Simulation summary

[PET-OMat-S (machine-learned potential)] Bi2MnAlO6 [R3]: volume per atom = 12.1 Å^3/atom
[PBEsol] TiN (titanium nitride): volume per atom = 9.3 Å^3/atom [experimental value: volume 9.51 Å³/atom (diffraction)]